Computed values

rhombohedral zinc tin oxide ZnSnO3 in R32, #155, constrained to the CdSnO3 lattice by HSE06@PBE -> calculated band gap 2.1 eV [observed: unstrained ZnSnO3 (R-3): optical gap = 3.7 eV (at an unstated temperature, by optical absorption)]
trigonal magnesium cadmium zinc sulfide MgCdZn2S4 in P3m1, #156 by PBEsol -> elastic stiffness constant C13 45.23 GPa, elastic stiffness constant C33 119.8 GPa, elastic stiffness constant C44 19.50 GPa
tetragonal tin bromide SnBr2 in P42/mnm, #136 by r²SCAN -> volumetric mass density 4.217 g/cc, mean NN distance 2.974 Å, lattice parameter a 7.050 Å, cell length c 4.414 Å, mean distance d_avg of the 6 nearest atoms from the Sn site 2.982 Å [observed: SnBr2 (Pnma): density = 4.923 g/cm³]
hexagonal ordered In0.75Ga0.25N in P63mc, #186 by MACE-MPA-0+D3(BJ) (machine-learned potential) -> V/N 15 Å3/atom
rhombohedral ordered Mg0.5Zn0.5O in R-3m, #166, uniaxially strained by -1.5% along [0001] by rigid-ion Morse (force field) -> V/N 9 Å3/atom
hcp La in P63/mmc, -1.6% biaxial strain in the (0001) plane by PBEsol -> lowest Γ-point phonon frequency excluding acoustic modes (imaginary reported as negative) 26.04 cm⁻¹
rhombohedral SbFeO3 in R3c, #161, (0001)-plane biaxial strain: +0.5% by PBEsol -> V/N 12 Å3/atom
tetragonal Zr4CAs4 in I4/mmm, #139 by PBEsol -> V/N 26 Å3/atom
Zr2Pt3S2Se8 in P-3m1, +2.4% uniaxial strain along [11-20] by optB88-vdW -> D(E) averaged from about 0.4 eV below to about 0.4 eV above E_F 0.191 states/eV per atom
trigonal Hg2CdSeTe2 in P3m1, #156, [1-100]–[11-20] shear strain: +5.4% by HSE06 (remark: doubtful: the gap is so narrow that the bands may be crossed or inverted) -> calculated band gap 0.1 eV
tetragonal ordered Mn3Sn0.5Ge0.5 in P4/mmm, #123 by PBE (remark: not the ground state) -> V/N 13 Å3/atom
rhombohedral AlGaAsSb in R3m, #160 by PBE -> isotropic shear modulus μ (Hill approximation) 33.82 GPa, polycrystalline Young's modulus (Hill) 84.08 GPa, elastic stiffness constant C11 105.8 GPa, elastic stiffness constant C12 32.10 GPa, elastic stiffness constant C13 25.59 GPa
Ti3Ir3GeSi2 in P-62m by WC -> D(E) averaged from about 0.2 eV below to about 0.2 eV above E_F 0.704 states/eV per atom
trigonal niobium aluminum carbide NbAlC2 in P3m1, #156 by PET-OMat-S (machine-learned potential) (remark: doubtful) -> elastic stiffness constant C44 105.1 GPa, ν_H 0.303, aggregate compressional wave velocity V_P 8.095 km s⁻¹, polycrystalline shear wave velocity 4.301 km s⁻¹, θ_D from the mean sound velocity 616.5 K
full-Heusler GaZrCo2 by AM05 -> D(E) averaged from about 0.2 eV below to about 0.2 eV above E_F 0.566 states/eV per atom, average v_F 2.709 10⁵ m/s, near-E_F spin polarization 44.60 %, highest spin moment of any atom 0.534 Bohr magnetons
Li2MoO4 in Fd-3m by PBEsol -> electron effective mass m* 2.28 mₑ